DFT results

Crystal, Symmetry, Case, experiment, Functional, Remark, Result
Si₆CGe₅, "P3m1, #156", P = 6 GPa, -, GFN1-xTB (tight binding), -, density of states within about 0.4 eV of the Fermi level 0.101 states/eV per atom
InGa₃Sb₃As, "P3m1, #156", -, -, DFT-PBEsol, -, bulk modulus 51 GPa
Cs2CuF6, Fm-3m, -3% uniaxial strain along [111], -, DFT-PBEsol, -, magnetic moment 0.11 μB/atom
InAl₆P₂Sb₅, "R3m, #160", -, -, MACE-MPA-0 (machine-learned potential), -, shear modulus (Hill average) 24.36 GPa; Young's modulus (Hill average) 64.12 GPa; elastic constant C11 92.94 GPa; elastic constant C12 39.72 GPa; elastic constant C13 37.64 GPa; elastic constant C33 107.3 GPa
Ga8P3NAs4, R3m, -0.75% biaxial strain in the (0001) plane, -, DFT-PBEsol, -, "energy relative to the unstrained cell 1.300 meV/atom; mean in-plane stress, positive in tension -1.398 GPa"
ordered W₀.₇₅Mo₀.₂₅O₃, "P4, #75", -, -, HSE06@PBE, -, calculated smallest direct gap 2.355 eV
KCl, -, -, "band gap = 8.5 eV (rock-salt, approximate)", DFT-HSE06, -, calculated smallest direct gap 6.500 eV
InGaZnO4, R3m, +1.6% biaxial strain in the (0001) plane, -, vdW-DF-cx, -, volume 12.2 Å³/atom
hexagonal WC, "P6̄m2, #187", -, -, BLYP, -, "density of states within about 0.2 eV of the Fermi level 0.160 states/eV per atom; mean Fermi velocity 5.081 10⁵ m/s; Drude plasma energy (mean over directions) 3.182 eV; Drude plasma energy (in the basal plane) 3.257 eV; Drude plasma energy (along c) 3.027 eV; resistivity times mean free path, ρλ (mean over directions) 25.49 10⁻¹⁶ Ω m²"
Sn₂PtS₆, "P3̄m1, #164", -, -, PBE+D3(BJ), -, shear modulus (Hill average) 26.94 GPa; Young's modulus (Hill average) 66.60 GPa; elastic constant C11 151.9 GPa; elastic constant C12 42.19 GPa; elastic constant C13 19.95 GPa
ordered Sn₀.₅Ge₀.₂₅Si₀.₂₅, "P3m1, #156", (0001)-plane biaxial strain: +0.75%, -, DFT-PBE, -, "energy relative to the unstrained cell 1.129 meV/atom; mean in-plane stress, positive in tension 0.874 GPa"
HfNbFe₄, "F4̄3m, #216", -, -, LAK, -, density of states within about 0.2 eV of the Fermi level 0.683 states/eV per atom; spin polarisation near the Fermi level 21.19 %; largest spin moment on one atom 2.544 μB
ordered W₀.₇₅Mo₀.₂₅Se₂, "Pmm2, #25", "ε_[010] = +2.4%, uniaxial", -, HSE06@PBE, -, calculated smallest direct gap 1.518 eV
HfNbC₂, "P4/mmm, #123", (001)-plane biaxial strain: +1.5%, -, DFT-PBEsol, -, lowest optical phonon at the zone centre (negative if imaginary) 185.6 cm⁻¹
A-type Pr₂O₃, -, (101̄0)-plane biaxial strain: +1%, unstrained Pr2O3 (P321): volume = 15.40 Å³/atom (diffraction), MACE-MPA-0 (machine-learned potential), -, volume 16.2 Å³/atom
LaInSb, I41md, -, -, AM05, doubtful: it includes the strain energy of another functional's geometry, formation energy -0.60 eV/atom
AgLiMnS₂, "I4̄m2, #119", -, -, DFT-r2SCAN, not the ground state, calculated band gap 0.00 eV
AgSn₃, "Pm3̄m, #221", -, -, PBE+D3, -, volume 25.4 Å³/atom
Hg₃Co₃B₄O₁₂, "R3, #146", -, -, PBE+U, -, formation energy -1.79 eV/atom
Li₂SnGa₂As, "P3m1, #156", -, -, PET-OMAD-S (machine-learned potential), -, elastic constant C11 50.57 GPa; elastic constant C12 75.52 GPa; elastic constant C13 22.23 GPa; elastic constant C33 58.79 GPa; elastic constant C44 20.04 GPa
InGaSSe, "Pm, #6", -, -, DFT (LDA), doubtful: it includes the strain energy of another functional's geometry, formation energy -0.59 eV/atom
2H-Si₀.₅Ge₀.₅, -, "ε_[112̄0] = +2.4%, uniaxial", -, Tersoff (force field), -, "energy relative to the unstrained cell 5.525 meV/atom; uniaxial stress, positive in tension 3.474 GPa"
TiS, "P6̄m2, #187", "ε_[0001] = +2%, uniaxial", -, DFT-PBEsol, doubtful, density of states within about 0.2 eV of the Fermi level 0.177 states/eV per atom
W₂NbCN₂, "P3m1, #156", -, -, DFT-r2SCAN, -, density of states within about 0.2 eV of the Fermi level 0.330 states/eV per atom
CoFe₂Pt, "P4/mmm, #123", at the lattice parameters of RuFe₂Pt, -, DFT-PBEsol, -, density of states within about 0.4 eV of the Fermi level 1.090 states/eV per atom; largest spin moment on one atom 2.773 μB
NbMn₂Al, "Fm3̄m, #225", "biaxially strained by +1% in the (001) plane, cell otherwise fixed", -, DFT-PBE, -, mean distance to the nearest neighbour 2.614 Å; shortest distance from Nb to its first shell of neighbours 2.614 Å; longest distance from Nb to its first shell of neighbours 2.614 Å
Mo5CrN6, C2/m, -, -, SevenNet-0 (machine-learned potential), without LO-TO splitting, highest zone-center phonon 615 cm-1
face-centered cubic Co, -, -, "saturation moment per atom = 1.7 μB (fcc, bulk phase value)", vdW-DF-cx, -, magnetic moment 1.60 μB/atom
RuNiGa₂, "P4/mmm, #123", -, -, PET-OMat-S (machine-learned potential), without LO-TO splitting, highest zone-center phonon 228 cm-1
Ag₄MnVO₆, "C2/c, #15", -, -, PBE+U, -, lattice constant a 5.596 Å; lattice constant b 9.316 Å; lattice constant c 12.83 Å; β of the conventional cell 100.1 °
BaAl₂ZrO₆, "R32, #155", -, -, RPBE, -, calculated band gap 3.06 eV
Ba₂PbHfO₆, "Fm3̄m, #225", at the lattice parameters of Ba₂PbTiO₆, -, MACE-MPA-0 (machine-learned potential), -, lowest optical phonon at the zone centre (negative if imaginary) -105.0 cm⁻¹